Simulation summary

formula  symmetry  system  functional  remark  result  experiment
TlPbTeBr  R3m  on the lattice of TlPbTeCl  MGGAC  -  theoretical smallest direct gap 1.344 eV  -
WTa$_{5}$  C2/m  -  optPBE-vdW  -  volume 18 Å³/atom  -
BiMgKCl$_{6}$  P312  -  PET-MAD-S 1.6 (machine-learned potential)  without LO-TO splitting  top optical phonon 279 cm-1  -
Ni$_{4}$ScSb  F$\bar{4}$3m  -  PET-OMat-S (machine-learned potential)  -  energy of formation -0.4 eV/atom  -
HgZn$_{2}$AgMg$_{2}$  C2/m  +0.75% equibiaxial strain in (001)  GGA-PBEsol  -  volume 18 Å³/atom  -
tetragonal BaO2  I4/mmm  -  G0W0+BSE  -  binding energy of the lowest direct exciton 0.714 eV; energy of the lowest bright exciton 3.752 eV; refractive index at 589 nm with excitons 1.859  refractive index = 1.85 (at 589 nm, greatest principal value)
ZrIn$_{2}$Br$_{6}$  P$\bar{3}$m1  -  r2SCAN+rVV10  -  mean distance to the nearest neighbour 2.759 Å; lattice constant a 7.406 Å; lattice constant c 6.079 Å; mean distance from the Br site to its first shell of neighbours 2.625 Å  -
SnGaMn  I4mm  +1% equibiaxial strain in (001)  GGA-PBEsol  -  net moment 0.0 μB/atom  -
AlMoTiN  P$\bar{6}$m2  -  GGA-PBEsol  -  phonon-limited resistivity at 300 K 47 μΩ cm  -
RhV  P4/mmm  -  HSE  -  theoretical band gap 0.0 eV  -
Rb2CuAuC4  Pmmm  -  r²SCAN  -  mean electron mass 0.37 m_e  -
ScTlF$_{6}$  R$\bar{3}$  P = 20 GPa  HSE  -  theoretical band gap 6.3 eV  -
InAuNiPd  Pmmm  -  AM05  doubtful  mean Fermi velocity 4.030 10⁵ m/s  -
Nb3Co2In3  P-62m  -  DFT-LDA  -  density of states within about 0.2 eV of the Fermi level 0.832 states/eV per atom; spin polarisation near the Fermi level -4.03 %; largest spin moment on one atom 0.187 μB  -
ordered Cs$_{1.5}$Rb$_{0.5}$CuP  Pm  -  vdW-DF2  -  volume 35 Å³/atom  -
CuKH$_{2}$  I$\bar{4}$2d  -  HSE  -  volume 14 Å³/atom  -
InScLuMg  F$\bar{4}$3m  -  SG4  -  lowest optical phonon at the zone centre (negative if imaginary) 123.5 cm⁻¹  -
La$_{3}$As$_{2}$Bi  P$\bar{3}$m1  constrained to the Y$_{3}$As$_{2}$Bi lattice  HSE  -  density of states within about 0.2 eV of the Fermi level 0.148 states/eV per atom  -
BiAgSTe  R3m  -  HSE  -  energy of formation -0.2 eV/atom  -
GaCuNi$_{2}$  I$\bar{4}$m2  constrained to the Ni$_{2}$CuAl lattice  GGA-PBEsol  -  density of states within about 0.2 eV of the Fermi level 0.545 states/eV per atom; mean Fermi velocity 4.729 10⁵ m/s; largest spin moment on one atom 0.000 μB; Drude plasma energy (mean over directions) 5.605 eV; Drude plasma energy (in the basal plane) 5.001 eV; Drude plasma energy (along c) 6.649 eV  -
TaBiO$_{4}$  C2  -  GGA-PBEsol  -  onset of strong absorption (10 per μm) 3.540 eV; reflectance at 589 nm 19.90 %; refractive index at 589 nm 2.611; extinction coefficient at 589 nm 0.000; refractive index at 193 nm 1.661; extinction coefficient at 193 nm 1.758  -
1T-PdSe2  P-3m1  at 15 GPa  r²SCAN  -  volume 17 Å³/atom  PdSe2 (Pbca) at ambient pressure: volume = 21.20 Å³/atom (diffraction)
ordered Rh$_{5}$Zn$_{0.5}$Cd$_{0.5}$  I4/mmm  -  GGA-PBEsol  -  density of states within about 0.4 eV of the Fermi level 1.221 states/eV per atom; shear modulus (Hill average) 121.9 GPa; Young's modulus (Hill average) 313.4 GPa; highest zone-centre vibration of the computed cell 237.5 cm⁻¹; energy of mixing from Rh5Zn and Rh5Cd in the P4/mmm structure 9.944 meV/atom; Poisson's ratio (Hill average) 0.286  -
MoHgO$_{4}$  C2/c  +0.8% [100] uniaxial strain  HSE  -  theoretical band gap 3.5 eV  -